Within mTASK, In4GaP5 [I-4] is found to have a directionally averaged hole effective mass (harmonic mean) of 0.216 mₑ.
Within hybrid DFT (HSE06), KRhSe2 [R-3m] is found to have a calculated electronic band gap of 1.82 eV.
Within DFT (r2SCAN), MgCu2Ga [P4/mmm] (+3.6% shear strain between [100] and [001]) (remark: without LO-TO splitting) is found to have a highest Γ-point phonon frequency of 313 cm^-1.
AcCuF6 [C2/m] (at 10 GPa) was studied in HISS, where its highest spin magnetic moment among all atomic sites equals 1.366 μB.
Y3FeNi2 [P4/mmm] was studied in hybrid DFT (HSE06), where its bulk elastic modulus equals 88 GPa.
Within DFT-PBEsol, Mg2Be3STe4 [R3m] is found to have a Θ_D (elastic) of 242.2 K.
Within PET-MAD-S 1.6 (machine-learned potential), SrGe4Se5 [Immm] (remark: without LO-TO splitting) is found to have a highest Γ-point phonon frequency of 229 cm^-1.
Zr2VAl3 [R-3m] was studied in hybrid DFT (HSE06), where its density of states N(E) averaged over approximately E_F ± 0.2 eV equals 0.415 states/eV per atom, its spin polarisation near the Fermi level equals 12.65 %, its arithmetic mean of the Voigt and Reuss shear moduli equals 96.52 GPa, its VRH-averaged elastic modulus E equals 226.4 GPa, its C11 equals 235.1 GPa and its C12 equals 50.59 GPa.
Within DD-r²SCANH, AgTlSe [Pnma] (-2.4% biaxial strain in the (010) plane) is found to have a calculated electronic band gap of 1.08 eV.
Within hybrid DFT (HSE06), PdAgAl2 [P4/mmm] is found to have a density of states N(E) averaged over approximately E_F ± 0.2 eV of 0.169 states/eV per atom and a mean carrier speed at the Fermi energy of 13.11 10⁵ m/s.
VCo3Al2 [P4/mmm] (+2.4% uniaxial strain along [001]) was studied in LDA (VWN), where its magnetic moment per atom equals 0.00 Bohr magnetons per atom.
Within optB88-vdW, rhombohedral graphite (carbon) [R-3m] is found to have a min. optical phonon freq. at Γ (imag. as negative) of 843.1 cm^-1.
SrAu2O2 [I4_1/amd] was studied in DFT-PBEsol, where its directionally averaged hole effective mass (harmonic mean) equals 0.263 mₑ and its largest normal-mode wavenumber at the simulation cell's Brillouin-zone center equals 554.7 cm^-1.
YSc2InN4 [P-42m] was studied in PET-MAD-S 1.6 (machine-learned potential), where its polycrystalline transverse sound velocity equals 2.982 km s⁻¹ and its Θ_D (elastic) equals 398.6 K.
TiAs2S6 [R3] was studied in DFT (LDA), where its min. optical phonon freq. at Γ (imag. as negative) equals 86.40 cm^-1.
MnF3 [Pm-3m] was studied in DFT (r2SCAN), where its largest normal-mode wavenumber at the simulation cell's Brillouin-zone center equals 540.0 cm^-1 and its highest spin magnetic moment among all atomic sites equals 3.573 μB. In experiments on MnF3 (monoclinic, C2/c), the ordered moment is 4 μB (for Mn, 4.2 K).
Zn5SSe4 [R3m] (+2.4% biaxial strain in the (11-20) plane) was studied in DD-RSH-CAM, where its calculated electronic band gap equals 2.59 eV. Experimentally, ZnS0.2Se0.8 (P63mc) has a band gap of 2.84 eV (nanostructure, UV-vis absorption edge).
Within BLYP, Co2Fe [C2/c] (+2.4% uniaxial strain along [010]) is found to have a density of states N(E) averaged over approximately E_F ± 0.2 eV of 1.097 states/eV per atom, a spin polarisation near the Fermi level of -48.07 % and a highest spin magnetic moment among all atomic sites of 2.483 μB.
Within hybrid DFT (HSE06), BaGeAs2O8 [C2/m] (-0.5% biaxial strain in the (001) plane) is found to have a min. optical phonon freq. at Γ (imag. as negative) of 56.72 cm^-1.
LiAlI4 (lithium tetraiodoaluminate) [I-4] (-1% biaxial strain in the (100) plane) was studied in DFT-PBEsol (remark: without LO-TO splitting), where its highest Γ-point phonon frequency equals 336 cm^-1.
Within GFN1-xTB (tight binding), beta-Sn [I41/amd] (+1.5% uniaxial strain along [100]) (remark: doubtful) is found to have an atomic volume of 21.8 A^3/atom. When unstrained Sn (I41/amd) is measured, the volume is 27.06 Å³/atom (298 K, diffraction).
Within r²SCAN+D3(BJ), TiPtS3Se [P3m1] is found to have a theoretical density of 5.948 g/cm^3, an average nearest-neighbor distance ⟨d_NN⟩ of 2.446 Å, an a-axis lattice constant of 3.409 Å, a unit-cell parameter c of 11.60 Å and a ⟨d⟩ from the Pt site to its 6 NNs of 2.475 Å.
Ga4Al2BSb7 [R3m] was studied in PET-OMAD-S (machine-learned potential), where its min. optical phonon freq. at Γ (imag. as negative) equals 25.87 cm^-1.
Within DFT-PBEsol, GaAl5PAs5 [P3m1] (-2.4% biaxial strain in the (0001) plane) is found to have a calculated electronic band gap of 1.09 eV.
Ag2Cu2TiS4 [I-42m] was studied in r²SCAN+SOC, where its m_e* equals 1.20 mₑ.
Within WC, CdCo2P2 [I4/mmm] is found to have a density of states N(E) averaged over approximately E_F ± 0.2 eV of 0.623 states/eV per atom.
Within DFT (r2SCAN), Ti6ZnGa [Pm-3] is found to have an E_f of -0.24 eV/atom.
Y2NBr3 [C2/m] was studied in DFT-PBEsol, where its direction-averaged optical dielectric constant equals 4.322 and its n_avg (long-wavelength limit, mean over directions) equals 2.079.
Within SevenNet-l3i5+D3(BJ) (machine-learned potential), GaAlN2 [P3m1] (-1.2% biaxial strain in the (10-10) plane) is found to have an atomic volume of 10.8 A^3/atom.
V2Ru2PtAu3 [Fmmm] was studied in DFT-PBEsol, where its density of states N(E) averaged over approximately E_F ± 0.4 eV equals 0.856 states/eV per atom, its spin polarisation near the Fermi level equals 53.36 %, its arithmetic mean of the Voigt and Reuss shear moduli equals 106.2 GPa, its VRH-averaged elastic modulus E equals 277.1 GPa, its largest normal-mode wavenumber at the simulation cell's Brillouin-zone center equals 236.3 cm^-1 and its highest spin magnetic moment among all atomic sites equals 1.144 μB.
W3Mo3Al2C4 [P3m1] was studied in PET-MAD-S 1.6 (machine-learned potential) (remark: without LO-TO splitting), where its highest Γ-point phonon frequency equals 626 cm^-1.
K2Li2PtO4 [C2/m] was studied in DFT (r2SCAN), where its atomic volume equals 12.0 A^3/atom.